Simulation summary

## WNbS₂Se₂, 2D sheet
PBEsol results
cell length a: 3.297 Å
b-axis lattice constant: 5.721 Å
average nearest-neighbour interatomic distance: 2.451 Å
vertical distance between the top and bottom atoms: 3.243 Å

## trigonal Mg₂Cd₄S₃Se₃ (P3m1, #156)
r²SCAN results
E_form: -1.0 eV atom⁻¹

## orthorhombic dimolybdenum carbide, +3% biaxial strain in the (001) plane
PBE results
longest center-to-vertex distance in the Mo coordination polyhedron: 2.161 Å
perpendicular strain ε_⊥ along the (001) normal: -2.303 %

## cubic Ga₄SbN₃ (P4̄3m, #215)
LDA results
mean atomic volume: 15 A^3/atom

## alpha-CrSr₂O₄
PBEsol results
calculated density: 5.462 g/cm^3
average nearest-neighbour interatomic distance: 2.076 Å
cell length a: 3.756 Å
unit cell dimension c: 12.55 Å
average distance from the Cr site to its 6 nearest neighbors: 1.909 Å
experiment: a = 3.819, c = 12.505 Å (powder XRD)

## tetragonal ZrSi₅N₈ (I4̄, #82)
r²SCAN results
remark: doubtful
electron band mass: 1.13 m_0

## rhombohedral BiNi₅O₈ (R3̄m, #166)
PBE+U results
cell length a: 5.986 Å
unit cell dimension c: 15.47 Å

## orthorhombic In₃P₂As (Pmm2, #25)
PBEsol results
E_form: -0.2 eV atom⁻¹